Calculated properties

Experimentally, unstrained ZnAl2O4 (Fd-3m) has a volume of 9.46 Å³/atom (diffraction). We ran DFT-HSE06 on zinc aluminate spinel (uniaxially strained by -0.5% along [110]) and found that its cell volume per atom is 9.4 Å3/atom.
We ran LAK on lutetium aluminum niobium oxide (Lu2AlNbO7) (space group No. 8) ((001) biaxial strain, ε = +1.6%) and found that its cell volume per atom is 14.8 Å3/atom.
When ZnAl4Sb4S (space group No. 160) is calculated with DFT-PBEsol, the cell volume per atom is 27.3 Å3/atom.
When strontium tin chloride (Sr2SnCl8) (space group No. 12) is calculated with DFT-r2SCAN, the cell volume per atom is 28.3 Å3/atom.
When C2H2N2S2 (Pbca) at ambient pressure is measured, the volume is 14.53 Å³/atom (296 K, diffraction). When C2H2N2S2 (space group No. 61) (at 1.5 GPa) is calculated with DFT (LDA), the cell volume per atom is 11.9 Å3/atom.
When zirconium palladium germanide (Zr4Pd7Ge6) (space group No. 229) is calculated with DFT-PBEsol, the cell volume per atom is 16.3 Å3/atom.
When Zr2CrWTa4C8 (space group No. 2) ((001) biaxial strain, ε = +3%) is calculated with MACE-MPA-0 (machine-learned potential), the cell volume per atom is 11.7 Å3/atom.
We ran DFT-PBEsol on HfPd4Al3 (space group R-3m) (-2% biaxial strain in the (0001) plane) and found that its cell volume per atom is 14.9 Å3/atom.